Computed values

Q: What does r2SCAN give for Pd2PtCu [Cmmm, #65]?
A: The formation energy is -0.10 eV/atom.

Q: What does r2SCAN give for CsYZnTe3 [Cmcm, #63]?
A: The formation energy is -1.32 eV/atom.

Q: What does HSE06 give for CuCdAlTe3 [C2221]?
A: The formation energy is -0.53 eV/atom.

Q: What does r²SCAN+rVV10 give for CaCdSe2 [P4/nmm, #129]?
A: The formation energy is -1.49 eV/atom.

Q: What does r2SCAN give for Zn3Te2Se [Cc, #9]?
A: The formation energy is -0.65 eV/atom.

Q: What does r2SCAN give for Ti3ON3 [I-43m, #217]?
A: The formation energy is -2.08 eV/atom.

Task: estimate the r2SCAN result for SrCa(O2)2 [C2/m].
Answer: formation energy -2.08 eV/atom

Task: estimate the rev-vdW-DF2 result for Nb3N2 [Immm].
Answer: formation energy -1.09 eV/atom

Q: What does r2SCAN give for PaBe13 [Fm-3c, #226]?
A: The formation energy is -0.14 eV/atom.

Q: What does r2SCAN give for Ca2In2O5 [Pnma, #62]?
A: The formation energy is -2.41 eV/atom.

Q: What does r2SCAN give for SrSb3O7 [Pnma, #62]?
A: The formation energy is -1.67 eV/atom.

Q: What does r2SCAN give for Ag2AlBS4 [I-4, #82]?
A: The formation energy is -0.61 eV/atom.

Q: What does r²SCANh give for SrCu2GeSe4 [Ama2]?
A: The formation energy is -0.86 eV/atom.

Task: estimate the r²SCAN+D4 result for Pt3Se4 [R-3m, #166].
Answer: formation energy -0.39 eV/atom

Task: estimate the HSE06 result for BaGe7N10 [Pc, #7].
Answer: formation energy -0.20 eV/atom

Task: estimate the r²SCAN+rVV10 result for Heusler Co2TiSn.
Answer: formation energy -0.40 eV/atom
As measured, it has a formation enthalpy of -154 kJ/mol (powder, 298 K, high-temperature direct synthesis calorimetry).

Q: What does r²SCAN+rVV10 give for CaLa2Sb2 [P4/mbm]?
A: The formation energy is -1.27 eV/atom.

Q: What does r2SCAN give for LaIn3 [Pm-3m, #221]?
A: The formation energy is -0.59 eV/atom.
In the lab, it shows a formation enthalpy of -49.94 kcal/mol (AuCu3 type, 298 K, DTA).

Task: estimate the r2SCAN result for Li(C2H3N)(BF4) [P2_1/c, #14].
Answer: formation energy -1.60 eV/atom

Task: estimate the r2SCAN result for Ag2BeSnS4 [I-4, #82].
Answer: formation energy -0.55 eV/atom

Task: estimate the r2SCAN result for cubic spinel Zn2GeO4.
Answer: formation energy -1.71 eV/atom

Q: What does r²SCAN+rVV10 give for La2PtO4 [Cmce, #64]?
A: The formation energy is -2.86 eV/atom.

Task: estimate the HSEsol result for CsSmCdTe3 [Cmcm].
Answer: formation energy -1.28 eV/atom

Task: estimate the r2SCAN result for cubic Laves phase YCo2 [Fd-3m].
Answer: formation energy -0.08 eV/atom

Task: estimate the rev-vdW-DF2 result for PdTeIBr [P-1].
Answer: formation energy -0.32 eV/atom

Task: estimate the r2SCAN result for HgCd2O3 [R-3m].
Answer: formation energy -0.98 eV/atom

Task: estimate the r²SCANh result for ErGaO3 [P6_3cm, #185].
Answer: formation energy -3.08 eV/atom

Task: estimate the r²SCAN+rVV10 result for Li8SiO6 [P6_3cm, #185].
Answer: formation energy -2.35 eV/atom

Task: estimate the HSEsol result for SrSn3S4 [R-3m, #166].
Answer: formation energy -0.84 eV/atom

Task: estimate the HSE06 result for YCuOSe [P4/nmm, #129].
Answer: formation energy -2.16 eV/atom

Q: What does r2SCAN give for GdCo2In [Pmma, #51]?
A: The formation energy is -0.27 eV/atom.

Task: estimate the r2SCAN result for Li2MgTiO4 [C2, #5].
Answer: formation energy -2.87 eV/atom